HfTi2N3 in Immm / PET-MAD-S 1.6 (machine-learned potential) / bulk elastic modulus: 237 GPa
In₄NPAs₂ in R3m, No. 160 / DFT-PBEsol / average DOS within approximately ±0.2 eV of the Fermi level: 0.092 states/eV per atom
D022 VAl3 in I4/mmm, (100) surface, 3.7 Å film / DFT-PBEsol / magnetic moment: 0.38 μB per atom
hcp Ag, (0001) surface, 16.4 Å thick film / EAM (force field) / specific surface energy: 0.85 J m⁻² [experiment: Ag (Fm-3m): mean surface energy = 1.14 J/m²]
α-Ti in P6₃/mmc, No. 194, (11-20) surface, 4.3 Å thick film / DFT-PBEsol / average DOS within approximately ±0.2 eV of the Fermi level: 1.863 states/eV per atom
CdSiCTe in R3m, No. 160 / PET-OMat-S (machine-learned potential) / heat of formation: 0.60 eV/atom
ordered GaSe₀.₂₅S₀.₇₅ in P3m1, No. 156, point defect As_Se, doped at 1 in 4, biaxially strained by -2.4% in the (0001) plane / PBE+D3(BJ) / a-axis lattice constant: 3.546 Å / cell length c: 15.87 Å / ⟨d_NN⟩ (dopant site, 3-fold coordination): 2.470 Å / lattice volume change on a per-atom basis: 0.233 %
PbSn4Te5 in I4/mmm, (110) surface, 12.9 Å film / DFT-PBE / ionization energy: 4.17 eV
Ce₃HfO₈ in Pm-3m, No. 221 / HSE03 (remark: doubtful: it includes the strain energy of another functional's geometry) / formation energy referenced to the Fm-3m phases of CeO₂ and HfO₂: 44.40 meV per atom
Sr2HfRuO6 in I4/m / DFT-PBEsol / heat of formation: -2.65 eV/atom
ordered W₀.₇₅Mo₀.₂₅S₂ in Pmm2, No. 25, point defect Nb_W (site 2 of 3), 1/6 substitution / DFT (LDA) / computed largest eigenvalue gap in the neighborhood of the Fermi level: 0.455 eV / computed HOMO-LUMO gap: 0.000 eV [experiment: W0.75Mo0.25S2 (alloy, P63/mmc): optical gap = 1.9 eV (1 layer, reflectance contrast at room temperature)]
BiSbSTe2 in R3m / PBE+D3(BJ) / heat of formation: -0.21 eV/atom